Simulation summary

trigonal Se [No. 152] by r2SCAN+D3(BJ) (remark: doubtful: it relaxed to a cell whose proportions differ from the given one's by over 8%) => mean atomic volume 26.8 Å³ per atom [experimental value: volume 27.10 Å³/atom (diffraction)]
tetragonal Al$_{4}$AsP$_{3}$ [No. 115], (001) biaxial strain, ε = +1.5% by PET-OMat-S+D3(BJ) (machine-learned potential) => mean atomic volume 21.1 Å³ per atom
orthorhombic NbP$_{2}$Ta [No. 25] by DFT-PBE => mean atomic volume 16.0 Å³ per atom
monoclinic Cu$_{3}$Ni$_{2}$ [No. 12], (001) biaxial strain, ε = -1% by DFT-PBE => mean atomic volume 11.4 Å³ per atom